formula; symmetry; case; method; remark; average volume per atom [Å³ per atom]; experiment
zinc-blende BP; F-43m; +1.2% biaxial strain in the (110) plane; MACE-MPA-0 (machine-learned potential); -; 11.8; unstrained BP (F-43m): volume 11.77 Å³/atom (diffraction)
Cu2FP; R-3m; -; DFT-PBEsol; -; 12.2; -
S3Sb4Te3; Cm; -; PBE+D3(BJ); -; 27.7; -
N2TiZr; P4/mmm; -; LAK; -; 11.2; -
Zn4Ta2O9; P-3c1; +3% biaxial strain in the (10-10) plane; SevenNet-l3i5+D3(BJ) (machine-learned potential); -; 11.5; -
MoS8W3; P-6m2; biaxially strained by +0.75% in the (0001) plane; GFN1-xTB (tight binding); -; 17.4; -
AlGaIn2Se6; R3; uniaxial strain ε = -1.5% along [11-20]; PET-MAD-S 1.6 (machine-learned potential); -; 23.2; -
B2 CuTi; -; -; DFT-r2SCAN; -; 14.4; CuTi (P4/mmm): volume 14.08 Å³/atom (diffraction)
Ti3Ag; Pm-3m; +1% biaxial strain in the (001) plane; EAM (force field); -; 18.1; unstrained Ti3Ag (P4/mmm): volume 17.31 Å³/atom (diffraction)
elpasolite cesium sodium indium chloride; -; -; PET-OMAD-S+D3(BJ) (machine-learned potential); -; 27.5; -
Ga4Al4P7As; P3m1; -0.5% uniaxial strain along [0001]; GFN1-xTB (tight binding); -; 22.0; -
CSi11; P3m1; -; GFN1-xTB (tight binding); -; 20.1; -
tungsten triselenide; Pm-3m; -; PET-MAD-S 1.6 (machine-learned potential); -; 29.2; -
monoclinic caustic soda; P21/m; uniaxial strain ε = -1.5% along [010]; DFT-PBEsol; -; 10.4; unstrained NaOH (P21/m): volume 10.98 Å³/atom (diffraction)
carborundum; P63/mmc; -; GFN1-xTB (tight binding); -; 9.6; SiC (R3m): volume 10.36 Å³/atom (diffraction)
CuPt-ordered AlAs2Ga; R3m; uniaxial strain ε = -1.5% along [0001]; DFT-PBE; -; 23.4; -
germanium; Ia-3; at 2.5 GPa; DFT (LDA); -; 19.5; Ge (Fd-3m) at ambient pressure: volume 22.64 Å³/atom (298 K, diffraction)
As2Ga3P; P3m1; -; AM05; -; 22.3; -
WZrS3Se; P3m1; +2.4% biaxial strain in the (0001) plane; PBE+D3(BJ); -; 20.8; -
Sn2Ge2S7Se; P3m1; -; PET-OMAD-S+D3(BJ) (machine-learned potential); -; 19.8; -
rock-salt titanium(IV) carbide; Fm-3m; -; DFT-PBE; -; 10.2; volume 10.13 Å³/atom (diffraction)
MgZnS2; Cm; -; DFT-PBEsol; -; 20.9; -
CoMnSc; Imma; -; DFT-PBEsol; not the ground state; 13.2; -
BiGa2N3; Cm; -; PET-MAD-S 1.6 (machine-learned potential); -; 13.7; -